DFT results

According to DFT-PBEsol, Cs2SeI4 (space group I4/mmm) has an εs of 7.3.
According to DFT-PBEsol, ZnCu2Mn2Hf (space group Imm2) (remark: doubtful: the cell and its end members may not have kept one structure) has a mixing energy relative to HfCu4Zn and HfMn4Zn in the F-43m structure of 125.7 meV atom⁻¹.
At the BLYP+U level, NaSbSe2 (space group R-3m) shows a V/N of 28.2 Å³ per atom.
At the DFT-r2SCAN level, Al2Se5 (space group I4/m) (-2% [100] uniaxial strain) shows a c of 6.426 Å, a D_calc of 4.305 g/cc, an avg. NN distance rNN of 2.450 Å, a minimum first-shell distance around Se of 2.414 Å, a distance from selenium to the furthest atom in its first coordination sphere of 2.679 Å and a mean ε_trans of -0.005 %.
According to DFT-PBEsol, Al2ZnSe4 (space group P-42m) (-0.75% [110] uniaxial strain) has a lowest optical-branch frequency at the BZ center (negative for an imaginary mode) of 78.31 cm^-1, an average ε∞ of 6.674 and an isotropically averaged refractive index n(λ → ∞) of 2.583.
According to DFT (LDA), TiNbZrN3 (space group P6322) has a density of states within about 0.4 eV of the Fermi energy of 0.532 states/eV per atom.
According to MS-PBEl, Ni2Ge (space group P63/mmc) (-2% (0001) biaxial strain) has a calculated Eg of 0.00 eV.
According to DFT-PBEsol, Ag4AuPd3Sc4 (space group Imm2) has a longitudinal sound velocity vl (polycrystalline) of 4.433 km/s, a shear sound speed (polycrystalline) of 2.165 km/s and a θD from the mean sound velocity of 279.7 K.
At the r2SCAN+rVV10 level, GeSn2S2Se4 (space group P3m1) (remark: doubtful: the gap is so narrow that the bands may be inverted) shows a hole effective mass (harmonic mean over directions) of 0.555 m0.
According to DFT-HSE06, Cu2MgGeSe4 (space group I-42m) has an E_f of -0.63 eV atom⁻¹.
At the DFT-HSE06 level, Cs2RbOCl (space group P4/mbm) shows a photon energy at which the absorption coefficient reaches 10 μm⁻¹ of 5.049 eV, a 589 nm reflectivity of 6.570 %, a real refractive index (589 nm) of 1.688, a 589 nm extinction coefficient of 0.034, a real refractive index (193 nm) of 1.792 and a 193 nm extinction coefficient of 0.322.
At the SevenNet-0 (machine-learned potential) level, V4FeMo3 (space group Fmmm) shows a lowest optical-branch frequency at the BZ center (negative for an imaginary mode) of 44.18 cm^-1.
According to DFT-PBEsol, CoTlSi (space group P21/m) has an E_f of -0.06 eV atom⁻¹.
According to B3LYP, ordered Cd0.5Zn0.5Se0.5Te0.5 (space group P3m1) has a V/N of 30.4 Å³ per atom.
At the HSE06+D3 level, GaBNAs (space group P-6m2) (-3% (0001) biaxial strain) shows a strain perpendicular to the (0001) plane of 0.083 %.
According to DFT-PBEsol, GaIrHfMg (space group F-43m) (remark: without LO-TO splitting) has a maximum zone-center phonon frequency (no LO-TO splitting) of 283 cm^-1.
According to r2SCANh, rhombohedral GdOF has a V/N of 13.8 Å³ per atom.
According to PET-OMat-S (machine-learned potential), AgCuMg6 (space group I4/mmm) has an E_f of -0.07 eV atom⁻¹.
At the DFT-HSE06 level, Cd5MgS3Se3 (space group P3m1) shows a calculated Eg of 1.87 eV.
According to r2SCAN+rVV10, Pb2HfGeO8 (space group Cmmm) has a V/N of 12.3 Å³ per atom.
Measurements on SiO2 (Cc) find a volume of 14.74 Å³/atom (diffraction). At the r2SCAN+D4 level, SiO2 (space group Cc) shows a V/N of 14.6 Å³ per atom.
At the DFT-HSE06 level, ordered Sc2In0.5Al0.25Ga0.25 (space group Imm2) shows a V/N of 22.1 Å³ per atom.
At the BEEF-vdW level, Ag3LaSi (space group I4mm) shows an E_f of -0.24 eV atom⁻¹.
Experimentally, CrB2 (P6/mmm) has a volume of 7.82 Å³/atom (diffraction). At the TM level, AlB2-type CrB2 shows a V/N of 7.6 Å³ per atom.